PET-OMAD-S (machine-learned potential) predicts that CSi₉ in Imm2, No. 44 (remark: without LO-TO splitting) has an ω_max(Γ) of 720 cm^-1.
rev-vdW-DF2 gives BaPdTe in P-6m2, No. 187 (remark: without LO-TO splitting) an ω_max(Γ) of 143 cm^-1.
Experimentally, unstrained MgV2O6 (monoclinic brannerite-type, C2/m) has a highest zone-centre phonon of 922 cm⁻¹ (powder, 300 K, Raman). PET-OMat-S (machine-learned potential) predicts that MgV2O6 in C2/m (-1.6% biaxial strain in the (010) plane) (remark: without LO-TO splitting) has an ω_max(Γ) of 966 cm^-1.
r2SCAN predicts that CsCo2P2 in I4/mmm (remark: without LO-TO splitting) has an ω_max(Γ) of 391 cm^-1.
PBEsol gives InNSc₂Zn in P4/mmm, No. 123 (remark: without LO-TO splitting) an ω_max(Γ) of 412 cm^-1.
rev-vdW-DF2 predicts that LiSSbSe in Pm, No. 6 (remark: without LO-TO splitting) has an ω_max(Γ) of 325 cm^-1.
r2SCAN+D4 gives Al₂B₃N₅ in I-4m2, No. 119 (at 2 GPa) (remark: without LO-TO splitting) an ω_max(Γ) of 1150 cm^-1.
MACE-MPA-0 (machine-learned potential) predicts that Au₄Cd₃GaMg₄ in P-43m, No. 215 (remark: without LO-TO splitting) has an ω_max(Γ) of 202 cm^-1.
r2SCAN predicts that ZrSi2-type hafnium disilicide (remark: without LO-TO splitting) has an ω_max(Γ) of 456 cm^-1.
PBEsol predicts that AsN₂SbZr₄ in P-6m2, No. 187 (remark: without LO-TO splitting) has an ω_max(Γ) of 487 cm^-1.
r2SCAN gives CPb₂ in I-4m2, No. 119 (remark: without LO-TO splitting) an ω_max(Γ) of 527 cm^-1.
PBEsol gives Hg₂MgTe₄Zn in P3m1, No. 156 (remark: without LO-TO splitting) an ω_max(Γ) of 260 cm^-1.
MEAM (force field) gives NiV in P2₁/m, No. 11 (uniaxial strain ∥ [010]: -1.6%) (remark: without LO-TO splitting) an ω_max(Γ) of 358 cm^-1.
r2SCAN gives AuNiSn in I4/mmm, No. 139 (uniaxial strain ∥ [100]: +0.75%) (remark: without LO-TO splitting) an ω_max(Γ) of 198 cm^-1.
PET-MAD-S 1.6 (machine-learned potential) gives In5Ga2As3P4 in R3m (remark: without LO-TO splitting) an ω_max(Γ) of 351 cm^-1.
r2SCAN gives Cu₂HgS₄Sn in I-42m, No. 121 (uniaxial strain ∥ [110]: +1%) (remark: without LO-TO splitting) an ω_max(Γ) of 342 cm^-1.